Calculated properties

Within LDA, FeCr2S4 [#12] is found to have a volume per atom of 13 Å^3/atom. When FeCr2S4 (Fd-3m) is measured, the volume is 17.85 Å³/atom (diffraction). MgRhCuGa [#216] was studied in BEEF-vdW, where its average DOS within approximately ±0.2 eV of the Fermi level equals 0.437 states/eV per atom, its Fermi velocity averaged over the Fermi surface equals 7.365 10⁵ m/s, its intraband plasma frequency ωp (isotropic average) equals 7.109 eV and its direction-averaged resistivity scaling figure of merit (ρ0λ) equals 7.994 10⁻¹⁶ Ω m². Within r²SCAN, Be3Zn2SeTe4 [#160] (remark: without LO-TO splitting) is found to have a highest phonon wavenumber at q = 0 (without LO–TO splitting) of 518 cm^-1. Within PET-OMAD-S (machine-learned potential), BC8 Si is found to have a bulk modulus B0 of 85 GPa. When it is measured, the bulk modulus is 117 GPa (Si-III (bc8), pressure derivative fixed at 5, compression). BaRhCoP2 [I-4m2] was studied in PBEsol, where its bulk modulus B0 equals 96 GPa. Within SG4, Hg3STe2 [#36] is found to have a volume per atom of 31 Å^3/atom. wurtzite GaN [#186] (+2.4% uniaxial deformation along [1-100]) was studied in N12-SX, where its computed Eg^dir equals 3.300 eV. Measurements on unstrained GaN (hexagonal, P63mc) find a band gap of 3.44 eV (298 K). CaSiF6 [R-3] was studied in r²SCAN, where its low-frequency dielectric constant equals 5. Ba2FeTaO6 [#225] was studied in PBEsol (remark: not the ground state), where its heat of formation equals -2.7 eV atom⁻¹. Ta3P5 [#63] ((010) plane strained biaxially by -1.5%) was studied in vdW-DF-cx, where its computed band gap equals 0.0 eV. K2HgSiSe4 [#121] (+2.4% uniaxial deformation along [001]) was studied in LDA, where its volume per atom equals 25 Å^3/atom. RbBrF2 [#166] was studied in PBEsol (remark: without LO-TO splitting), where its highest phonon wavenumber at q = 0 (without LO–TO splitting) equals 457 cm^-1. Within HSE06, Ta2Ni4Al5Ge [#139] is found to have a heat of formation of -0.5 eV atom⁻¹. Within HSE06, Y2LuFeO [#123] (under 15 GPa pressure) is found to have a computed band gap of 0.0 eV. La2S3 [#70] was studied in r²SCAN (remark: without LO-TO splitting), where its highest phonon wavenumber at q = 0 (without LO–TO splitting) equals 289 cm^-1. Within BEEF-vdW, In4AlP2Sb3 [R3m] is found to have a heat of formation of -0.1 eV atom⁻¹. Within PET-OMat-S+D3(BJ) (machine-learned potential), Rb2BaThS4 [#10] is found to have a volume per atom of 32 Å^3/atom. Within SevenNet-0 (machine-learned potential), LiSrCuF6 [#149] (+2.25% uniaxial deformation along [1-100]) is found to have a volume per atom of 14 Å^3/atom. Within r²SCAN, CsK4F5 [#12] is found to have a heat of formation of -2.9 eV atom⁻¹. ZrTa2MoB4 [Pmm2] was studied in PET-MAD-S 1.6 (machine-learned potential), where its Hill shear modulus equals 166.1 GPa, its E_VRH equals 399.4 GPa, its Poisson's ratio (Voigt–Reuss–Hill average) equals 0.202, its longitudinal sound velocity vl (polycrystalline) equals 6.446 km s⁻¹, its S-wave velocity of the polycrystalline material equals 3.939 km s⁻¹ and its θD^el equals 574.0 K. Sc2PbSb [#166] was studied in PBEsol, where its average DOS within approximately ±0.2 eV of the Fermi level equals 0.406 states/eV per atom and its Fermi velocity averaged over the Fermi surface equals 5.418 10⁵ m/s. Hf3SnO8 [#215] was studied in r2SCAN-L, where its volume per atom equals 11 Å^3/atom. Within HSE06, rutile VO2 (under 4.5 GPa pressure) (remark: without LO-TO splitting) is found to have a highest phonon wavenumber at q = 0 (without LO–TO splitting) of 839 cm^-1. As measured, VO2 (low-temperature phase, P21/c) at ambient pressure has a highest zone-centre phonon of 710 cm⁻¹ (infrared-active, E perpendicular to a_m, infrared spectroscopy). TiRhPdCu [#47] was studied in vdW-DF3-opt1, where its heat of formation equals -0.6 eV atom⁻¹.